First-principles data

In experiments on PbF2 (Fm-3m), the volume is 17.38 Å³/atom (diffraction). r²SCAN predicts that PbF2 (Pnma) has a volume of 20.4 Å³/atom.
r²SCAN gives NaAgO2 (C2/c) a volume of 12.4 Å³/atom.